Formula  Symmetry  System  Method  Remark  Result  observed
SrAlSi  P-6m2  Sb substituting for Si, 1 in 8  r2SCAN  -  lattice constant a 4.290 angstrom; unit-cell parameter c 4.772 angstrom; average nearest-neighbor distance at the 3-coordinate dopant site 2.646 angstrom; relative change in mean atomic volume 1.733 %  -
hexagonal Hf3CN2  P6322, hexagonal  (10-10) face, film thickness 9.4 Å  r2SCAN  -  mean density of states in a window of roughly ±0.2 eV centred on EF 0.461 states/eV per atom  -
MnSb  P63/mmc  -  vdW-DF2  -  mean density of states in a window of roughly ±0.2 eV centred on EF 0.729 states/eV per atom; mean Fermi velocity ⟨vF⟩ 3.791 10⁵ m/s; DOS spin polarization near EF -26.65 %; largest single-site spin moment (m_max) 3.186 μB  ordered moment 3.3 μB (powder, for Mn, 293 K, form factor extrapolated to H = 0, neutron diffraction)
trigonal TiCoNi2Al2  P3m1, trigonal  -  EAM (force field)  -  V/N 13.7 Å^3/atom  -
alpha-Co  P63/mmc, hexagonal  substitutional Pd atom (Pd(Co)), 1/36 substitution  MACE-MPA-0 (machine-learned potential)  -  substitution energy 0.45 eV  -
orthorhombic TaWS4  Pmma, orthorhombic  -  r²SCAN+SOC  doubtful: it includes the strain energy of another functional's geometry  E_form -1.04 eV atom⁻¹  -
B2 NiAl  Pm-3m  (110) surface, 8.0 Å film  LDA  -  work function φ 4.94 eV  work function 4.81 eV (CsCl structure (B2), (110) face, photoemission low-energy cutoff)
cubic ordered Sn0.75Si0.25C  P-43m, cubic  -  optB88-vdW  -  V/N 14.9 Å^3/atom  -
Hf2ZrSe2S3Te  -  sheet  PET-MAD-S 1.6 (machine-learned potential)  -  mixing enthalpy ΔH_mix with respect to Hf2ZrS5Te and Hf2ZrSe5Te in the same 2D structure 1.079 meV atom⁻¹  -
AgO  I41/a  (001) surface, 4.6 Å film  PBE  doubtful: it includes the strain energy of another functional's geometry  specific surface energy 0.87 J/m2  -
trigonal ordered MoS0.5Te1.5  P3m1, trigonal  P dopant on a S site (P(S)), 1/4 substitution  rev-vdW-DF2  -  substitution energy 1.19 eV  -
B1 ScP  -  (110) face, film thickness 5.6 Å  LDA  -  work function φ 4.47 eV  -
trigonal Ga2Al2N3As  P3m1, trigonal  neutral antisite Ga on the Al sublattice (Ga(Al)) (4-fold site), 32-atom supercell, referenced to the pure elements  PET-MAD-S 1.6 (machine-learned potential)  -  formation enthalpy 1.77 eV  -
PdAs2  C2/c  (001) surface, 13.3 Å film  LDA  -  specific surface energy 1.45 J/m2  -
rhombohedral C  R-3m, rhombohedral  sheet, 3L  LAK  doubtful  work function φ 4.27 eV  C (graphene): work function 4.5 eV (monolayer, undoped)
orthorhombic ordered Hf0.75Ti0.25N  Cmmm, orthorhombic  -  PBE  -  mean density of states in a window of roughly ±0.4 eV centred on EF 0.369 states/eV per atom  -
L10 PtPd  -  (101) face, film thickness 13.5 Å  PBEsol  -  mean density of states in a window of roughly ±0.2 eV centred on EF 1.908 states/eV per atom  -
orthorhombic Ti2HfCN2  Imm2, orthorhombic  (010) face, film thickness 6.5 Å  r2SCAN  -  work function φ 2.93 eV  -
monoclinic ordered In0.5Ga0.25Al0.25P0.5As0.5  Pm, monoclinic  -  rev-vdW-DF2  -  mixing enthalpy with respect to Pm Ga3AlP2As2 and Pm In3AlP2As2 5.812 meV atom⁻¹  -
tetragonal rutile VO2  -  (100) face, film thickness 9.1 Å  PET-OMat-S (machine-learned potential)  -  specific surface energy 1.03 J/m2  -
SiO2  Pna21  (010) surface, 14.2 Å film  PBE  -  specific surface energy 1.87 J/m2  SiO2 (phase not stated): mean surface energy 0.287 J/m² (surface free energy in vacuo)
tetragonal BaSrBi3Sb3  P-4m2, tetragonal  -  LDA (VWN)  doubtful: it includes the strain energy of another functional's geometry  mixing enthalpy with respect to P4/mmm BaSrBi6 and P4/mmm BaSrSb6 0.074 meV atom⁻¹  -
trigonal ordered Mg1.5Zn0.5Si0.5Ge0.5O4  P3m1, trigonal  -  PBEsol  doubtful  hole effective mass (harmonic mean over directions) 1.557 m0  -
Sr3Ti2SnO9  P4/mmm  F substituting for O (site 1 of 4), 1 in 18  PBE  doubtful: the moment doesn't fit the electron count, so bands are partly filled on this k-mesh  theoretical largest spacing between adjacent energy levels near the Fermi level 1.955 eV; theoretical highest occupied to lowest unoccupied eigenvalue gap 0.000 eV  -